Calculated properties

CdZn3W4O16 in P2 (+2% (100) biaxial strain, out-of-plane dimension fixed) was studied in r2SCAN meta-GGA, where its calculated smallest direct gap equals 3.450 eV.

Within DFT-LDA, ZnCN2 in I-42d (P = 6 GPa) is found to have a calculated smallest direct gap of 3.729 eV.

Ga3VO7 in R3m was studied in sX-LDA, where its calculated smallest direct gap equals 4.994 eV.

In experiments on unstrained TeO2 (alpha-TeO2 (paratellurite), P41212), the smallest direct gap is 3.79 eV (powder, diffuse reflectance spectroscopy). α-TeO2 (under uniaxial strain of +1.2% in the [100] direction) was studied in HSE12s+SOC, where its calculated smallest direct gap equals 4.227 eV.